Computed values

1. Ca3Ti2SnO9 [Cm]: revPBE (remark: doubtful: it includes the strain energy of another functional's geometry) formation enthalpy -2.60 eV per atom
2. V2CN [P-3m1], ε_[0001] = +2%, uniaxial: PBEsol net magnetic moment μ 0.03 Bohr magnetons per atom
3. magnesium silicon nitride [P3m1], +1% (0001) biaxial strain: HSE06 theoretical smallest direct gap 2.617 eV; vs experiment: MgSiN2 (Pna21): smallest direct gap = 6.35 eV (film, optical transmittance)
4. InAuS3 [C2/c], under biaxial strain of +2.4% in the (100) plane, other dimensions fixed: r2SCAN theoretical smallest direct gap 0.842 eV
5. LaBi [Fm-3m], on the lattice of LaSb: MACE-MPA-0 (machine-learned potential) B0 54 GPa; vs experiment: LaBi (rock salt (B1), Fm-3m): bulk modulus = 52 GPa (powder, high-pressure synchrotron XRD)
6. AlGaCO [R3m], at 10 GPa: PBE volume 11.5 Å³/atom
7. MnFeNi2 [Pmmm], -1.2% (001) biaxial strain: PBEsol distance from manganese to the furthest atom in its first coordination sphere 2.493 Å, relative change in the (001) interplanar spacing 0.759 %
8. SrFI [P63/mmc]: PBE orientationally averaged effective hole mass (harmonic average) 0.746 m₀
9. TiWCN [R3m]: PET-OMAD-S (machine-learned potential) lowest zone-center optical phonon frequency (negative if imaginary) 193.9 cm^-1
10. AgFeC2O6 [R-3], ε_[0001] = -2%, uniaxial: PBE (remark: not the ground state) net magnetic moment μ 0.50 Bohr magnetons per atom
11. Pb2ZrRuO6 [P4mm], under 7.5 GPa: revTPSS net magnetic moment μ 0.18 Bohr magnetons per atom
12. W3NbS4Te4 [Pm]: vdW-DF-C09 (remark: doubtful: it includes the strain energy of another functional's geometry) formation enthalpy -0.54 eV per atom